Simulation summary

## hcp iridium (P63/mmc, no. 194), external pressure of 5 GPa
TPSS results
remark: doubtful
average Fermi velocity: 5.348 10⁵ m/s

## YSi3 (Pm-3m, no. 221), external pressure of 10 GPa
DFT-PBE results
average Fermi velocity: 7.582 10⁵ m/s

## full-Heusler Co2FeSi
DFT-r2SCAN results
average Fermi velocity: 8.560 10⁵ m/s
maximum site-projected spin moment: 3.097 μ_B
expt.: ordered moment 2.6 μB (L2_1 full Heusler, for Fe, 300 K, XMCD at L2)

## NbIrCoAl (P4mm, no. 99)
DFT-PBEsol results
remark: doubtful
average Fermi velocity: 4.510 10⁵ m/s
free-carrier plasma energy in the c direction: 5.645 eV